Computed values

## orthorhombic Ta2Mo3 (Fmmm, no. 69)
MACE-MPA-0 (machine-learned potential) results
atomic volume: 16.7 Å³ per atom

## tetragonal MgScNO (P4/mmm, no. 123)
WC results
atomic volume: 10.6 Å³ per atom

## alpha-lead(II) oxide, biaxially strained by -1.5% in the (110) plane
optB88-vdW results
atomic volume: 20.1 Å³ per atom
observed: unstrained PbO (P4/nmm): volume = 19.65 Å³/atom (30 K, diffraction)

## tetragonal SrB2C2 (I4/mcm, no. 140)
DFT (PBEsol) results
atomic volume: 11.7 Å³ per atom

## trigonal PbZn2SeTe2 (P3m1, no. 156)
rVV10 results
atomic volume: 26.4 Å³ per atom

## rhombohedral Y2N (R-3m, no. 166)
PET-MAD-S 1.6 (machine-learned potential) results
atomic volume: 21.6 Å³ per atom

## cubic CaYIr4 (F-43m, no. 216), biaxially strained by +3% in the (001) plane
DFT (PBEsol) results
atomic volume: 18.0 Å³ per atom

## tetragonal BaRuCoAs2 (I-4m2, no. 119)
BEEF-vdW results
atomic volume: 21.0 Å³ per atom